ZnMgO2 in Pmn21, uniaxially strained by -2.4% along [001]; PET-MAD-S 1.6 (machine-learned potential); V/N 11.7 A^3/atom
GaCl2 (digallium tetrachloride) in Pnna; HSE06@PBE; calculated minimum direct band gap 4.585 eV
ZrTiO4 (zirconium titanate) in P4/nbm; CHGNet 0.3.0 (machine-learned potential); V/N 10.9 A^3/atom
Lu2ScAlO6 in I4/m; DFT (r2SCAN); cell parameter a 5.370 Å; lattice constant c 7.602 Å; D_calc 7.846 g/cc; mean NN distance 1.967 Å; shortest O–neighbor distance in the first coordination shell 1.813 Å; longest O–neighbour distance in the first coordination sphere 2.311 Å
MoNbN2 in P-3m1, -3% strain along [0001], no Poisson relaxation; DFT (PBEsol); density of electronic states g(E) within roughly 0.2 eV on either side of the Fermi level 0.384 states/eV per atom
Ge5SnN8 in Pm; rSCAN (remark: doubtful); directional harmonic mean hole mass ⟨1/mh*⟩⁻¹ 5.715 m0
Mo2LaLiO8 in I-4; DFT (PBE) (remark: doubtful); electron effective mass m* 3.48 m0
hexagonal boron nitride, -2.4% biaxial strain parallel to (0001); non-SCC DFTB+LJ (tight binding) (remark: doubtful); directional harmonic mean hole mass ⟨1/mh*⟩⁻¹ 0.861 m0
GeSi11 in Cm, +1.2% biaxial strain parallel to (001); DFT (PBEsol); electron effective mass m* 0.27 m0
BiCsO3 in Pm-3m, lattice parameters set to RbBiO3 values; DFT-LDA; modulus of rigidity (Hill average) 77.90 GPa; Hill-averaged Young's modulus 192.3 GPa; elastic stiffness constant C11 252.6 GPa; elastic stiffness constant C12 54.39 GPa; elastic stiffness constant C44 66.27 GPa; Poisson's ratio (Voigt–Reuss–Hill average) 0.234
In4NPSb2 in R3m, at 1 GPa; MACE-MPA-0 (machine-learned potential); V/N 27.5 A^3/atom
GeSe (germanium(II) selenide) in Ibam; DFT-LDA; V/N 22.2 A^3/atom; vs observed: GeSe (Pnma): volume 22.57 Å³/atom (diffraction)
sphalerite-type cadmium(II) selenide, uniaxially strained by -3% along [001]; DFT (PBE); V/N 29.6 A^3/atom; vs observed: unstrained CdSe (P63mc): volume 28.05 Å³/atom (diffraction)
carrollite (copper cobalt sulfide), at 2.5 GPa; CHGNet 0.3.0 (machine-learned potential); lowest ω_opt(Γ) (< 0 if imaginary) 110.4 1/cm
SnSi5C2Ge4 in Cm, +0.8% uniaxial strain along [100]; PET-MAD-S 1.6 (machine-learned potential); V/N 18.2 A^3/atom
ZnH2O2, 2D sheet; DFT (PBEsol); electron effective mass m* 0.54 m0
eskolaite (chromium sesquioxide), -1% biaxial strain parallel to (10-10); rigid-ion Morse (force field); V/N 9.7 A^3/atom; vs observed: unstrained Cr2O3 (R-3c): volume 9.62 Å³/atom (diffraction)
Ni3Co3Cu2 in P4mm; SevenNet-0 (machine-learned potential); elastic stiffness constant C44 77.47 GPa; Poisson's ratio (Voigt–Reuss–Hill average) 0.351; longitudinal sound velocity vl (polycrystalline) 5.127 km s⁻¹; transverse acoustic velocity vT in polycrystalline form 2.457 km s⁻¹; elastic Debye temperature θD 368.4 K
Ru3PtNi8 in C2/m; MACE-MPA-0 (machine-learned potential); formation energy per atom 0.14 eV/atom
TiZr3O8 in Pmm2; DFT (PBE); D_calc 5.507 g/cc; mean NN distance 2.000 Å; cell parameter a 3.567 Å; length of lattice vector b 7.150 Å; lattice constant c 5.314 Å; average distance from the Ti site to its 4 nearest neighbors 1.943 Å
defect chalcopyrite Al2CdTe4 in I-4, -1.5% biaxial strain parallel to (001); DFT-LDA; directional harmonic mean hole mass ⟨1/mh*⟩⁻¹ 0.261 m0; strain-induced change in total energy 1.912 meV/atom; direction-averaged in-plane stress σip (positive for tension) -0.660 GPa
CuZr in Pm-3m, +1% uniaxial strain along [110]; DFT-LDA; V/N 16.1 A^3/atom
AlIn3As4 in P3m1; PET-OMAD-S (machine-learned potential); elastic stiffness constant C44 22.13 GPa; Poisson's ratio (Voigt–Reuss–Hill average) 0.296; estimated Vickers hardness (empirical correlation) 3.949 GPa; longitudinal sound velocity vl (polycrystalline) 4.175 km s⁻¹; transverse acoustic velocity vT in polycrystalline form 2.245 km s⁻¹; elastic Debye temperature θD 249.2 K
TlLi2CuO2 in I4mm; MACE-MPA-0 (machine-learned potential); elastic stiffness constant C44 2.06 GPa; Poisson's ratio (Voigt–Reuss–Hill average) 0.389
Mo3InTe3 in P63/m, +2% uniaxial strain along [11-20], other dimensions held; PET-OMAD-S (machine-learned potential); strain-induced change in total energy 1.374 meV/atom; tension-positive uniaxial stress 0.828 GPa
B2 rhodium aluminide; MS2; incompressibility 216 GPa
Co3Ni4Cu3 in P3m1, -3% biaxial strain in the (0001) plane, other dimensions held; vdW-DF; magnetic moment 0.63 μB per atom
ZnSnTe2 in R-3m; PET-OMAD-S (machine-learned potential); incompressibility 50 GPa
CuNa4O3 in Cc; DFT (r2SCAN); magnetic moment 0.12 μB per atom
Ti3HfO8 in Cmmm, uniaxially strained by +2% along [100]; DFT (PBE); V/N 11.3 A^3/atom
Li2NbBiO6 in R3, -1.5% biaxial strain in the (0001) plane; DFT (r2SCAN); electron effective mass m* 0.65 m0
Zn3CdSeSTe2 in Cm; DFT-LDA; formation energy per atom -0.43 eV/atom